DFT results

Task: estimate the SevenNet-l3i5+D3(BJ) (machine-learned potential) result for Cd$_5$HgZn$_2$Se$_8$ (space group P3m1) (-2% uniaxial deformation along [0001]).
Answer: total energy per atom referenced to zero strain 1.936 meV per atom and uniaxial tensile stress (negative in compression) -1.115 GPa

Task: estimate the r²SCAN result for TiSiO$_4$ (titanium orthosilicate) (space group P$\bar{3}$m1).
Answer: electron effective mass 1.29 m₀

Q: What does GGA-PBE give for CdTaO$_3$ (space group Pm$\bar{3}$m)?
A: The lowest Γ-point phonon frequency excluding acoustic modes (imaginary reported as negative) is 56.07 cm⁻¹.

Task: estimate the PBE+U result for KMnF$_3$ (potassium manganese fluoride) (space group Imma).
Answer: V/N 15 Å^3/atom
In the lab, KMnF3 (Pm-3m) shows a volume of 14.65 Å³/atom (293 K, diffraction).

Task: estimate the DFT-LDA result for ferruccite (NaBF4) (space group Cmcm) (+1% biaxial strain in the (001) plane).
Answer: computed VBM–CBM gap 8.2 eV

Q: What does GGA-PBEsol give for L10 iron palladium (space group P4/mmm) (non-spin-polarized)?
A: The V/N is 12 Å^3/atom.

Q: What does revPBE give for BaTiGe (space group P4/nmm) (-1.6% biaxial strain in the (001) plane)?
A: The DOS within ~0.2 eV of E$_F$ is 1.233 states/eV per atom.

Q: What does GGA-PBE give for ScLaInAlO$_6$ (space group R3)?
A: The computed VBM–CBM gap is 3.0 eV.

Task: estimate the GGA-PBEsol result for SbTiNbO$_6$ (space group P$\bar{1}$) (remark: doubtful: the result may have an error that comes from the set-up or the analysis).
Answer: electron effective mass 1.33 m₀

Task: estimate the r²SCAN result for CsCl-type CaPd (space group Pm$\bar{3}$m).
Answer: V/N 22 Å^3/atom

Q: What does r²SCAN give for In$_2$O$_3$ (indium(III) oxide) (space group P3$_1$21) (+1% biaxial (11$\bar{2}$0) strain at constant perpendicular cell length)?
A: The computed minimum direct energy gap is 0.840 eV.
Measurements on unstrained In2O3 (cubic, Ia-3) find a band gap of 2.8 eV.

Q: What does PBE+D3(BJ) give for AlB$_3$Sb$_4$ (space group P$\bar{6}$m2)?
A: The V/N is 21 Å^3/atom.